Simulation summary

| compound | symmetry | case | method | remark | result | experimental value |
|---|---|---|---|---|---|---|
| Ba2Cd2BiAsF2 | P21/m | 2 + 2 superlattice | PBE | - | average distance d_avg from Bi to the 4 nearest atoms 3.013 angstrom; average distance d_avg from As to the 4 nearest atoms 2.833 angstrom | - |
| CoBr2 | - | two-dimensional (2D) nanosheet, bilayer, 180° twist, Br above subsurface Br | rev-vdW-DF2 | - | lattice parameter a 3.681 angstrom; average nearest-neighbor distance 2.567 angstrom; out-of-plane distance between the outermost atoms 8.978 angstrom; center-to-center interlayer distance 6.099 angstrom | - |
| ordered HfMo0.5W0.5N2 | P-6m2 | 1/1 superlattice | PBEsol | - | enthalpy of formation -1.02 eV/atom | - |
| Fe2NiPtB4 | Pm | 1 + 1 superlattice | PBEsol | - | enthalpy of formation -0.28 eV/atom | - |
| ordered CoCuAl0.5In0.5 | P3m1 | 1/1 superlattice | SevenNet-0 (machine-learned potential) | - | incompressibility 132 GPa | - |
| FeNiB2 | P2_1/c | 2/2 superlattice | PBEsol | - | volumetric mass density 7.343 g cm⁻³; average nearest-neighbor distance 1.943 angstrom; lattice parameter a 6.045 angstrom; b 3.901 angstrom; c lattice constant 5.222 angstrom; conventional unit cell angle β 90.20 deg | - |
| InTe | - | two-dimensional (2D) nanosheet, bilayer, parallel stacking, Te above a hollow site | HSE06 | - | valence band maximum below the vacuum level 5.41 eV | - |
| MgPtHgSi | P6_3mc | - | PET-OMAD-S (machine-learned potential) | - | incompressibility 108 GPa | - |
| ordered Al2Sb0.5As0.5Bi | P-4m2 | 2/2 superlattice | revPBE | doubtful: it includes the strain energy of another functional's geometry | enthalpy of formation -0.10 eV/atom | - |
| BN | - | sheet, two layers, parallel, N over N | HSE06 | doubtful: the step to a band edge, which was taken from another method's bands, may not hold here | E_vac − E_CBM 0.97 eV | - |
| Mg6SSe5 | Cm | - | PBE | - | electron band mass 0.20 m_0 | - |
| ZrSeTe | - | two-dimensional (2D) nanosheet, double layer, interlayer rotation 180°, Te at the Zr top site | LDA | doubtful: the smearing may have much effect on the result | valence band maximum below the vacuum level 5.64 eV | - |
| ordered Cd0.75Zn0.25Te0.25S0.25Se0.5 | Pm | 1/1 superlattice | Stillinger-Weber (force field) | - | volume 27.1 A^3/atom | - |
| IrCoSi2 | Pmc2_1 | - | PBE | - | volume 12.9 A^3/atom | - |
| CuAl2S4 | - | two-dimensional (2D) nanosheet | PBE+D3 | - | enthalpy of formation -0.81 eV/atom | - |
| Sn2Ge2SSe3 | Pm | 4 + 4 superlattice | rev-vdW-DF2 | - | volumetric mass density 5.432 g cm⁻³; average nearest-neighbor distance 2.623 angstrom; lattice parameter a 4.416 angstrom; b 3.997 angstrom; c lattice constant 22.57 angstrom; conventional unit cell angle β 90.19 deg | - |
| Ba2AgAuBi2 | P-3m1 | 2/2 superlattice | PET-OMAD-S (machine-learned potential) | - | volume 31.9 A^3/atom | - |
| Hf2CN | P4/nmm | 2/2 superlattice | PBE | - | volume 12.1 A^3/atom | - |
| MoSe2 | - | two-dimensional (2D) nanosheet, bilayer, parallel stacking, Se above a hollow site | rev-vdW-DF2 | doubtful | binding energy per unit area between the two layers 0.358 J m-2 | - |
| InBN2 | P3m1 | - | SCAN | - | electron band mass 0.19 m_0 | - |
| CoPdNi | P3m1 | - | EAM (force field) | - | volume 12.6 A^3/atom | - |
| ScAg2Al | Fm-3m | - | PBEsol | - | lattice parameter a 6.509 angstrom; volumetric mass density 6.928 g cm⁻³; average nearest-neighbor distance 2.819 angstrom; average distance d_avg from Al to the 8 nearest atoms 2.819 angstrom | a = 6.564 Å (diffraction) |
| WSSe | - | two-dimensional (2D) nanosheet, double layer, interlayer rotation 180°, S at the Se top site | LDA | doubtful | E_vac − E_CBM 3.59 eV | - |
| ordered Ta1.5Nb1.5Sb | R-3 | 2/2 superlattice | r2SCAN | - | density of states within about 0.4 eV of the Fermi energy 0.464 states/eV per atom | - |